| Formula | Space group | Case | Theory | Remark | Calculated band gap [eV] | measured |
|---|---|---|---|---|---|---|
| ZnMgO2(100) surface | Pmn21 | 9.8 Å film | PW91 | - | 2.3 | Mg0.5Zn0.5O (alloy): band gap = 4.5 eV (film) |
| wurtzite AlAs | P63mc | - | HSE06@PBE | - | 2.4 | AlAs (cubic, F-43m): band gap = 2.16 eV (indirect) |
| NiFeB2(010) surface | P21/m | 9.1 Å film | PBEsol | doubtful | 0.0 | - |
| Zn5S3TeSe | P1 | - | PBEsol | - | 1.6 | - |
| diamond cubic Si | Fd-3m | (111) surface, 18.8 Å film, hydrogen-capped | HSE06@PBE | - | 1.4 | bulk Si (cubic, Fd-3m): band gap = 1.12 eV (298 K) |
| PbSiC2 | R3m | - | HSE06@PBE | - | 1.3 | - |
| BN | P-6m2 | sheet, 4 layers | LDA | - | 4.2 | BN (P-6m2): optical gap = 5.83 eV (film, 1 layer, UV-vis absorption) |
| In2AlAsSb2 | P3m1 | (11-20) surface, 4.5 Å film | PBEsol | - | 1.4 | - |
| FeB-type HfSi(001) surface | - | 15.6 Å film | PW91 | - | 0.0 | - |
| rutile TiO2 | P42/mnm | (100) surface, 9.2 Å film | HSE03 | - | 3.8 | bulk TiO2 (rutile, P42/mnm): band gap = 3.0 eV |
| ZnHgS2(11-20) surface | R3m | 6.0 Å film | HSE06@PBE | - | 2.4 | - |
| Pb | Fm-3m | - | PBE | - | 0.0 | band gap = 0 eV (a metal, no gap) |
| W6Mo | C2/m | (110) surface, 8.6 Å film | r²SCAN | - | 0.0 | - |
| AlScYLaO6 | I-4 | - | LAK | - | 4.2 | - |
| TlCsClI(110) surface | P4mm | 10.2 Å film | HSE06@PBE | - | 3.4 | - |
| Al3P2As(010) surface | Imm2 | 11.8 Å film | PBE0@PBE | - | 2.3 | - |
| BP | - | (10-10) film, about 8 Å thick | PBEsol | - | 0.6 | - |
| AlNi | C2/m | - | PBE | - | 0.0 | AlNi (CsCl structure, Pm-3m): band gap = 0 eV (metallic, no gap) |
| rutile GeO2(100) surface | P42/mnm | 8.9 Å film | RPBE | - | 1.9 | bulk GeO2 (rutile, P42/mnm): optical gap = 5.35 eV (direct-allowed transition) |
| HfSnS4 | Imma | (110) surface, 7.7 Å film | HSE06@PBE | - | 1.8 | - |
| AlYO3 | P3m1 | (11-20) surface, 9.9 Å film | HSE06@PBE | - | 4.4 | - |
| BiIn2Ag3O6(010) surface | C2/m | 5.1 Å film | PBEsol0 | - | 2.8 | - |
| PtLiNaH4 | I-4m2 | - | r²SCAN | - | 2.6 | - |
| 1T-TaSe2 | P-3m1 | 2D sheet, 2 layers | LDA | - | 0.0 | bulk TaSe2 (2H, P63/mmc): band gap = 0 eV (a metal, no gap) |
| BiNaF4(11-20) surface | R-3m | 6.0 Å film | HSE06@PBE | - | 5.2 | - |
| In3ScC3(11-20) surface | P-6m2 | 3.8 Å film | r²SCAN | - | 0.0 | - |
| VRu3Zr3Si2(10-10) surface | P-62m | 22.9 Å film | PBE | - | 0.0 | - |
| CoMnCs4S4 | I222 | - | PBE | doubtful | 0.5 | - |
| SnZrSrBaO6 | Pmmm | - | HSE06@PBE | - | 5.4 | - |
| AgAu(11-20) surface | R-3m | 5.9 Å film | PBE | - | 0.0 | - |
| PdNiSi2 | P21 | - | PBEsol | - | 0.0 | - |
| Zn3Nb | - | (111) slab, about 9 Å thick, with Ag for the outermost Zn | LDA | - | 0.0 | - |